{"compound": "Cs₂HgCl₄ (cesium tetrachloromercurate)", "space_group": "No. 62", "method": "LDA, Reuss's bound, as under hydrostatic pressure", "bulk modulus [GPa]": 13}
{"compound": "pyrite-type ruthenium oxide", "method": "rVV10", "isotropic shear modulus [GPa]": 144, "isotropic Young's modulus [GPa]": 367, "isotropic Poisson's ratio": 0.275, "elastic constant C11 [GPa]": 446, "elastic constant C12 [GPa]": 185, "elastic constant C13 [GPa]": 185}
{"compound": "Ag₈SnSe₆", "space_group": "No. 31", "method": "hybrid DFT (HSE06)", "remark": "it relaxed far from the starting structure", "volume [Å³ per atom]": 23.6, "lab value": "volume 22.80 Å³/atom (diffraction)"}
{"compound": "alpha-lanthanum", "method": "r²SCAN+D4", "bulk modulus [GPa]": 23, "lab value": "bulk modulus 24.617 GPa (298 K, isothermal)"}
{"compound": "alpha-titanium sesquioxide", "method": "rVV10", "isotropic shear modulus [GPa]": 85.4, "isotropic Young's modulus [GPa]": 226, "isotropic Poisson's ratio": 0.325, "elastic constant C11 [GPa]": 333, "elastic constant C12 [GPa]": 162, "elastic constant C13 [GPa]": 162, "lab value": "shear modulus 94.5 GPa, Poisson's ratio 0.302 (α-Al2O3 type, 296 K, Hill average of single-crystal constants, ultrasonic pulse)"}
{"compound": "cubic boron phosphide", "method": "revPBE+D3", "longitudinal speed of sound [km/s]": 11.5, "transverse speed of sound [km/s]": 7.49, "Debye temperature [K]": 1086, "lab value": "Debye temperature 985 K"}
{"compound": "ferroelectric LiNbO3", "space_group": "R3c", "method": "rVV10", "formation energy [eV per atom]": -2.78, "lab value": "formation enthalpy -1338 kJ/mol"}
{"compound": "RbBiGeS₄", "space_group": "No. 14", "system": "structure from r2SCAN with the rVV10 vdW correction", "method": "r²SCAN0", "calculated band gap [eV]": 3.43, "lab value": "RbBiGeS4 (monoclinic): band gap 2.23 eV"}